formula  symmetry  case  method  remark  computed VBM–CBM gap [eV]  measured
CdHgS2  I-42d  (110) surface, 6.2 Å film  HISS  -  2.59  -
SnPb₂SSe₂  #44  -  HSEsol  -  0.29  -
CdMgSSe(100) surface  #31  8.3 Å thick  LDA  -  2.12  -
BiGaNi₂Hf₂  #122  -  r2SCAN+rVV10  -  0.47  -
Au₂Ti  #139  -  HISS  -  0.00  -
Sn₃Pd₂RuMg₃(101̄0) surface  #189  13.1 Å thick  HSE06  -  0.00  -
AgGaSe2  Pna21  -  r2SCANh  -  1.53  AgGaSe2 (Pna21): band gap = 1.83 eV (nanostructure, UV-vis absorption edge extrapolation)
Ga₄Y  #74  -  HSE06  -  0.00  -
CaGeSeO6  P312  (11-20) surface, 9.8 Å film  LDA  -  2.15  -
Ag₂GeS₂Se(100) surface  #36  11.8 Å thick  r2SCAN+D3(BJ)  -  1.43  -
cadmium sulfide(112̄0) surface  #160  8.2 Å thick  r2SCAN+D3(BJ)  -  2.23  bulk CdS (wurtzite, P63mc): band gap = 2.5 eV
Zn₂AgLa(110) surface  #225  7.2 Å thick  HISS  -  0.00  -
PbLi₂Rb₂O₄  #12  -  PBEsol  -  1.57  -
Sr₄Si₃GeF₄  #6  -  GW (G₀W₀@r2SCAN)  -  1.19  -
Sn₃Sb₆Te₁₁Se  #8  -  HSE06  -  0.56  -
chalcopyrite-ordered Ga₂AsSb(110) surface  -  8.4 Å thick  r²SCAN  -  1.06  bulk GaAs0.5Sb0.5 (alloy, F-43m): band gap = 0.81 eV
CuSbSeTe  #12  -  HSE06+D3(BJ)  -  0.83  -
CoZrSi(100) surface  #129  16.7 Å thick  HSE06  -  0.00  -
BiLiF₄  #88  -  r²SCAN  -  5.40  -
CdZnLi₈N₄  #10  -  TASK  -  1.49  -
Cd2Zn2S3Se  R3m  (11-20) surface, 8.0 Å film  HISS  -  3.22  -
Cs2KInF4  Cm  -  TASK  -  5.19  -
Cs2AgCoI6  P-3m1  -  rSCAN  -  0.81  -
AlCoLa(100) surface  #57  5.6 Å thick  HSE06  -  0.00  -
LuBiO2  R-3m  (11-20) surface, 5.1 Å film  HSE06  doubtful  0.22  -
CsKO  C2/m  (001) surface, 20.3 Å film  HSE06  -  1.41  -
Sn₂Pd₄YMg(101̄0) surface  #166  6.7 Å thick  HISS  -  0.00  -
Au₃LaGe(010) surface  #8  9.7 Å thick  HSE06  -  0.00  -
MgY5Sc4  P4/mmm  -  HISS  -  0.00  -
ScLa₂  -  thin film exposing the (110) face, around 10 Å in thickness  HISS  -  0.00  -
V₃NbO₁₀  #6  -  rVV10  -  1.34  -
AgNaF₂(100) surface  #12  5.4 Å thick  HSEsol  -  3.79  -